{"compound": "tetragonal YOF", "method": "PBEsol+U", "V/N [Å³/atom]": 13.1, "experimental value": "YOF (R-3m): volume = 13.10 Å³/atom (diffraction)"}
{"compound": "SrMg₃PbN₄", "space_group": "Cm", "system": "-1.5% axial strain in the [001] direction", "method": "PBEsol", "V/N [Å³/atom]": 14.6}
{"compound": "In₂O", "space_group": "R3̄m", "method": "r2SCAN+D3(BJ)", "V/N [Å³/atom]": 19.9}
{"compound": "NbAl₄", "space_group": "I4/m", "method": "r2SCAN+D3(BJ)-ATM+SOC", "V/N [Å³/atom]": 15.8}
{"compound": "CaLa₂GeO₆", "space_group": "R3̄", "method": "MACE-MPA-0 (machine-learned potential)", "V/N [Å³/atom]": 13.5}
{"compound": "Kr", "space_group": "Fm3̄m", "system": "(111) biaxial strain, ε = +1%", "method": "HSE06+D3", "V/N [Å³/atom]": 55.4}
{"compound": "Cr₂B₃", "space_group": "Cmcm", "system": "-1% axial strain in the [010] direction", "method": "r²SCAN", "V/N [Å³/atom]": 7.7, "experimental value": "unstrained Cr2B3 (Cmcm): volume = 8.10 Å³/atom (diffraction)"}
{"compound": "Fe₃CoNi₁₂", "space_group": "P4/mmm", "method": "SevenNet-0 (machine-learned potential)", "V/N [Å³/atom]": 11.0}
{"compound": "Be₂Zn₃Te₅", "space_group": "R3m", "method": "r2SCAN+D4", "V/N [Å³/atom]": 25.9}
{"compound": "ordered Ti₀.₅Zr₀.₅WC₂", "space_group": "P2/m", "method": "PET-OMAD-S (machine-learned potential)", "V/N [Å³/atom]": 10.7}
{"compound": "PdNi6Au2In3", "space_group": "P3m1", "method": "PBEsol", "V/N [Å³/atom]": 14.3}
{"compound": "ZrPo", "space_group": "P6₃/mmc", "system": "+1.5% axial strain in the [11̄00] direction", "method": "LDA", "V/N [Å³/atom]": 25.1, "experimental value": "unstrained ZrPo (P63/mmc): volume = 24.30 Å³/atom (diffraction)"}